InSe3Y (11-20) (R3c), 3.5 Å film; r²SCAN; theoretical smallest direct gap: 1.343 eV
laurionite-type HIOSr (010), 10.5 Å film; HISS; theoretical smallest direct gap: 4.713 eV
GaI2 (C2), (100) surface, 12.4 Å film; HSE12s; theoretical smallest direct gap: 3.402 eV
K2NaO4Sb (100) (I-4), 6.1 Å film; HISS+SOC; theoretical smallest direct gap: 5.388 eV
GeS3Sn (P21/c), two-dimensional (2D) nanosheet, 2 layers; HSE06@PBE; theoretical smallest direct gap: 2.382 eV [experiment: bulk GeS3Sn (P21/c): band gap 2.23 eV]
ordered PtS0.5Se1.5 (P21/m), two-dimensional (2D) nanosheet, 1 layer; HSE06+D3(BJ); theoretical smallest direct gap: 2.164 eV
KGeNO (Pca21), (100) surface, 14.4 Å film; HISS+SOC; theoretical smallest direct gap: 4.471 eV
IrSb2 (010) (P21/c), 6.6 Å film; HSE12; theoretical smallest direct gap: 0.980 eV
CdHK2Sb (010) (P21/m), 4.8 Å film; mBEEF; theoretical smallest direct gap: 1.865 eV
AlGa4PSb4 (11-20) (R3m), 6.4 Å film; GGA-PBEsol (remark: doubtful: the gap is so narrow that the bands may be crossed or inverted); theoretical smallest direct gap: 0.223 eV
GeSi2 (110) (I41/amd), 8.3 Å film, hydrogen-capped; HISS; theoretical smallest direct gap: 2.395 eV
W2MoS4Te2 (Cm); r2SCAN+D3(BJ); theoretical smallest direct gap: 1.426 eV
Al4AsGaP4 (010) (Cm), 7.8 Å film; HSEsol; theoretical smallest direct gap: 2.188 eV
mercury selenide (HgSe) (Pmmn), (100) face, 4.3 Å film; GGA-PBEsol; theoretical smallest direct gap: 1.296 eV [experiment: bulk HgSe (F-43m): band gap 0.0 eV (zero-gap material)]
Cd2ZnSe3 (Imm2), (010) surface, 12.6 Å film; r²SCAN; theoretical smallest direct gap: 1.676 eV [experiment: bulk Cd2ZnSe3 (alloy, P63mc): band gap 1.99 eV (295 K, photoluminescence)]
MgZn2N2 (P-3m1), (11-20) surface, 8.3 Å film; r²SCAN; theoretical smallest direct gap: 0.385 eV
bismuth orthoborate (BiBO3) (P21/c), (100) face, 12.4 Å film; HSE; theoretical smallest direct gap: 4.864 eV
Cd2Pb4Se5Te (10-10) (P-3m1), 11.0 Å film; HSE; theoretical smallest direct gap: 1.401 eV
CaPb2Te3 (10-10) (P-3m1), 11.8 Å film; HISS; theoretical smallest direct gap: 1.536 eV
ordered PbS0.8Te0.2 (Immm); HSE; theoretical smallest direct gap: 0.652 eV
BaCu2HfSe4 (001) (I222), 8.5 Å film; r²SCAN; theoretical smallest direct gap: 2.129 eV
TiRhAs, (110) film, about 8 Å thick (on the ordered crystal's own axes); HSE03; theoretical smallest direct gap: 0.444 eV
CdHg3S2Te2 (11-20) (R3m), 10.9 Å film; HSE; theoretical smallest direct gap: 1.247 eV
alpha-magnesium sesquicarbide; TASK; theoretical smallest direct gap: 3.515 eV